DFT results

crystal  symmetry  case  theory  remark  result  experimental value
Bi3AlO6  R3  -  MACE-MPA-0 (machine-learned potential)  -  C11 125.2 GPa; C12 109.5 GPa; C13 43.96 GPa; C33 92.44 GPa; C44 13.89 GPa  -
FeCuC2O6  No. 148  -  GGA-PBE  doubtful: the cell is unstable against strain in DFT  C11 184.4 GPa; C12 109.8 GPa; C13 59.93 GPa; C33 122.5 GPa; C44 -1.46 GPa  -
antifluorite Mg2Ge  No. 225  -  GGA-PBE  -  C11 105.7 GPa; C12 19.75 GPa; C44 -23.82 GPa  C11 = 117.9 GPa (sound velocities), C12 = 23 GPa (sound velocities), C44 = 47 GPa (single crystal, 298 K, adiabatic)
SnSTe  No. 216  -  CHGNet 0.3.0 (machine-learned potential)  -  C11 2.47 GPa; C12 4.58 GPa; C44 -0.31 GPa  -
CoAl3  P4/mmm  -  PET-OMat-S (machine-learned potential)  -  C11 95.20 GPa; C12 130.6 GPa; C13 108.4 GPa; C33 168.4 GPa; C44 70.93 GPa  -
Pb2SbI  No. 156  -  GGA-PBE  -  C11 33.27 GPa; C12 14.63 GPa; C13 14.03 GPa; C33 23.26 GPa; C44 -1.90 GPa  -
HgPbSeTe  No. 160  -  PET-OMat-S (machine-learned potential)  -  C11 12.85 GPa; C12 20.44 GPa; C13 6.07 GPa; C33 32.68 GPa; C44 -15.14 GPa  -
GeTiO4  No. 216  in the GeSiO4 lattice  GGA-PBE  -  C11 189.9 GPa; C12 202.0 GPa; C44 -4.09 GPa  -
WVC2  No. 187  -  SevenNet-l3i5 (machine-learned potential)  -  C11 331.8 GPa; C12 359.9 GPa; C13 63.43 GPa; C33 710.2 GPa; C44 59.62 GPa  -
Na2O  No. 224  -  SevenNet-l3i5 (machine-learned potential)  -  C11 21.81 GPa; C12 31.22 GPa; C44 8.23 GPa  -
Ba2MnHgS4  P4/mmm  -  PET-OMat-S (machine-learned potential)  -  C11 64.81 GPa; C12 19.14 GPa; C13 12.06 GPa; C33 52.09 GPa; C44 -4.35 GPa  -
SbGa2AlP4  No. 115  -  MACE-MPA-0 (machine-learned potential)  -  C11 112.6 GPa; C12 36.84 GPa; C13 53.68 GPa; C33 84.01 GPa; C44 -102.6 GPa  -